DFT results

According to LDA (VWN), AlBN2 (space group #115) ((001) in-plane biaxial strain of -3.6%, no out-of-plane cell relaxation) has a calculated smallest direct gap of 3.183 eV.

According to HSEsol, c-boron nitride has a calculated smallest direct gap of 10.57 eV. As measured, BN (hexagonal (h-BN), P63/mmc) has a smallest direct gap of 6.45 eV (film, doped, 300 K, photocurrent excitation spectroscopy).

According to DFT-PBEsol, InAlN2 (space group #156) has a calculated smallest direct gap of 0.649 eV. In the lab, Al0.5In0.5N (alloy, wurtzite, P63mc) shows an optical gap of 2.56 eV (film, sputtered on sapphire, degenerate n-type 10^20-10^21 cm-3, Burstein-Moss shifted).

At the AM05 level, a two-dimensional structure of CuSbBr4 shows a calculated smallest direct gap of 0.530 eV.

According to HSE06@PBE, Hf3ZrO8 (space group #38) has a calculated smallest direct gap of 6.457 eV.

According to HSE06@PBE, Hf2As2S (space group #164) has a calculated smallest direct gap of 1.441 eV.

According to DFT-r2SCAN, ThO2 (space group Fm-3m) (+3.6% shear strain between [001] and [110]) has a calculated smallest direct gap of 4.976 eV. When unstrained ThO2 (fluorite (cubic), Fm-3m) is measured, the band gap is 5.4 eV (single crystal, spectroscopic ellipsometry).

At the GFN1-xTB (tight binding) level, beta-trisilicon tetranitride (ε_biax = +0.5% in the (10-10) plane) shows a calculated smallest direct gap of 5.211 eV. Experiment gives unstrained Si3N4 (Fd-3m) a band gap of 4.85 eV (powder, soft X-ray emission and absorption).

At the DFT (LDA) level, fluorite TiO2 (space group Fm-3m) shows a calculated smallest direct gap of 1.717 eV. When TiO2 (anatase, I41/amd) is measured, the smallest direct gap is 3.98 eV (experiment quoted from earlier work).

At the PBE+D3(BJ) level, NaCl-type barium monoselenide (ε_biax = +1.5% in the (001) plane) shows a calculated smallest direct gap of 2.119 eV. Measurements on unstrained BaSe (NaCl type, Fm-3m) find a smallest direct gap of 3.66 eV (single crystal, 2 K, direct gap at X point).

According to DFT (LDA), Bi2Te3 (dibismuth tritelluride) (space group #166) (ε_biax = -1% in the (0001) plane) has a calculated smallest direct gap of 0.236 eV. Experimentally, unstrained Bi2Te3 (R-3m) has a smallest direct gap of 0.18 eV.

At the GLLB-SC level, BaSrHfSnO6 (space group #216) shows a calculated smallest direct gap of 7.035 eV.

According to DFT-r2SCAN, Y2Ga3N5 (space group #71) has a calculated smallest direct gap of 0.710 eV.

According to DFT-PBEsol, trigonal lithium metaniobate (ε_biax = -1.5% in the (0001) plane) has a calculated smallest direct gap of 3.302 eV. In experiments on unstrained LiNbO3 (R3c), the smallest direct gap is 4.0 eV (single crystal, 298 K, direct transition).

At the GW (G₀W₀@PBE) level, LaNbO4 (space group P-4m2) shows a calculated smallest direct gap of 3.032 eV. Measurements on LaNbO4 (C2/c) find an optical gap of 4.35 eV (from a fit that allows for excitons, at an unstated temperature, by diffuse reflectance, on a powder).

At the vdW-DF-cx level, HfZr3O8 (space group #47) shows a calculated smallest direct gap of 3.304 eV.

At the DFT-PBE level, In2AlP3 (space group P3m1) shows a calculated smallest direct gap of 1.073 eV.

At the DFT-PBE level, YScAlN3 (space group Imm2) shows a calculated smallest direct gap of 1.182 eV.

According to HSE06@PBE, YInB2N4 (space group #8) has a calculated smallest direct gap of 1.878 eV.

According to HSE06+D3(BJ), Zn6S5Se (space group #115) has a calculated smallest direct gap of 3.166 eV.

According to PBE0@PBE, Pb2ZrSnO6 (space group #160) ((0001) in-plane biaxial strain of +1.6%, no out-of-plane cell relaxation) (remark: doubtful: the step to a band edge, which was taken from another method's bands, may not hold here) has a calculated smallest direct gap of 5.215 eV.

According to DFT (LDA), GaAl3B2As6 (space group #8) (ε_biax = -0.5% in the (001) plane) has a calculated smallest direct gap of 0.315 eV.

According to DFT-HSE06, a two-dimensional structure of MoS2 (moly disulfide) has a calculated smallest direct gap of 2.310 eV.

At the DFT-r2SCAN level, wurtzite aluminium nitride (space group #186) shows a calculated smallest direct gap of 4.936 eV. When it is measured, the band gap is 6.2 eV (2H, 300 K).

At the HSE06@PBE level, LiLa4AuO8 (space group #65) (uniaxial strain ∥ [001]: +3%) shows a calculated smallest direct gap of 3.382 eV.

At the DFT-r2SCAN level, Mg4GeSiO8 (space group #12) shows a calculated smallest direct gap of 3.971 eV.

According to HSE06@PBE, Ca2NCl (space group P-3m1) has a calculated smallest direct gap of 3.556 eV.

According to PBE0@PBE, GeSi9 (space group Imm2) has a calculated smallest direct gap of 1.974 eV.

According to HSE06@PBE, a two-dimensional structure of In6TeSSe4 (+0.8% in-plane uniaxial strain perpendicular to the shortest lattice vector) has a calculated smallest direct gap of 2.113 eV.

According to RPBE, rhombohedral potassium metaniobate (space group #160) (uniaxial strain ∥ [11-20]: -0.5%) has a calculated smallest direct gap of 3.320 eV.

At the HSE03 level, AlH2F (space group #123) shows a calculated smallest direct gap of 5.003 eV.

According to HSE06@PBE, Na5Sb5P6H2 (space group #8) has a calculated smallest direct gap of 1.211 eV.